Simulation summary

crystal; symmetry; case; functional; remark; result; lab value
Cd2Hg2S3Se; Pmm2; -; PET-MAD-S 1.6 (machine-learned potential); -; heat of formation -0.52 eV atom⁻¹; -
gamma-dinickel orthosilicate; -; +1.5% biaxial strain in the (111) plane; DFT-HSE06; without LO-TO splitting; ω_max(Γ) 832 cm-1; unstrained Ni2SiO4 (spinel, Fd-3m): highest zone-centre phonon = 849 cm⁻¹ (Raman)
Sc2Ru3Ir; R-3m; -; DFT (LDA); -; mean density of states in a window of roughly ±0.2 eV centred on EF 0.897 states/eV per atom; -
Pb3ZnSTe3; R3m; on the lattice of Pb3CdSTe3; HLE17; doubtful: a control may not isolate what it is meant to, or may not be quite as described; computed band gap 0.82 eV; -
Ag2Hg2P2Se5S3; P1; -; DFT (LDA); -; computed band gap 0.99 eV; -
manganous oxide; Cmc21; -1% biaxial strain in the (001) plane; DFT-HSE06; -; net spin moment 0.00 μ_B/atom; -
MnCo2Ga3; P4/mmm; -3.6% biaxial strain in the (110) plane, other dimensions held; DFT-HSE06; -; "mean density of states in a window of roughly ±0.2 eV centred on EF 0.242 states/eV per atom; near-EF spin polarization -26.27 %; largest single-site spin moment (m_max) 3.477 Bohr magnetons; elastic strain energy 95.69 meV atom⁻¹; average in-plane normal stress (+ tensile, − compressive) -11.99 GPa"; -
zeta′-Au5Sn; -; -; r2SCAN+rVV10; -; volume 18.1 Å^3/atom; volume = 17.88 Å³/atom (diffraction)
WCo3AlCu; I4/mmm; -; HSE12s; doubtful: the cell isn't fully relaxed; net spin moment 0.92 μ_B/atom; -
YZn2Al; Amm2; -; DFT-r2SCAN; -; heat of formation -0.43 eV atom⁻¹; -
TiMoSi4C6; Pmm2; -; DFT-HSE06; -; mean density of states in a window of roughly ±0.4 eV centred on EF 0.147 states/eV per atom; -
VMoC2; R3m; -; HSE12s; -; volume 9.4 Å^3/atom; -
AlB2-type calcium disilicide; P6/mmm; -; DFT-HSE06; without LO-TO splitting; ω_max(Γ) 449 cm-1; CaSi2 (layered Zintl phase, R-3m): highest zone-centre phonon = 415 cm⁻¹ (powder, Raman spectroscopy)
Ni4SnSiO8; F-43m; -; DFT-HSE06; without LO-TO splitting; ω_max(Γ) 791 cm-1; -
TiAl3-type VPd3; -; +3% shear strain between [100] and [001]; DFT-r2SCAN; without LO-TO splitting; ω_max(Γ) 216 cm-1; -
Sr2ThLi2S5; C2/m; -; r2SCAN+SOC; -; heat of formation -2.15 eV atom⁻¹; -
Rb2Au2Se3S; Amm2; -; PET-OMat-S (machine-learned potential); -; min. optical phonon freq. at Γ (imag. as negative) 16.43 cm-1; -
Rh5Zn; P4/mmm; +0.8% biaxial strain in the (001) plane; DFT-PBEsol; -; "mean density of states in a window of roughly ±0.2 eV centred on EF 1.251 states/eV per atom; elastic strain energy 2.087 meV atom⁻¹; average in-plane normal stress (+ tensile, − compressive) 2.788 GPa"; -
MnZn3Te4; P-42m; -; DFT-HSE06; -; computed band gap 2.26 eV; -
MgCrCl6; R-3; -; DFT-r2SCAN; -; volume 21.4 Å^3/atom; -
Ta4Hf3NbC4; P1; -; DFT-PBEsol; -; "mean density of states in a window of roughly ±0.4 eV centred on EF 0.512 states/eV per atom; modulus of rigidity (Hill average) 108.6 GPa; Young's modulus (Voigt–Reuss–Hill average) 279.0 GPa; highest Γ-point phonon frequency of the simulation cell 680.1 cm-1; formation energy referenced to the C2/m phases of TaNbC and TaHfC -1.613 meV atom⁻¹; ν (Hill average) 0.285"; -
In3BNP3; Cm; -; DFT-r2SCAN; -; average In nearest-neighbor distance 2.333 Å; -
LiSePS; Pm; -; RPA@r2SCAN; doubtful: it includes the strain energy of another functional's geometry; heat of formation -0.69 eV atom⁻¹; -
CuPd2Al4; Cmmm; -; optB88-vdW; -; computed band gap 0.00 eV; -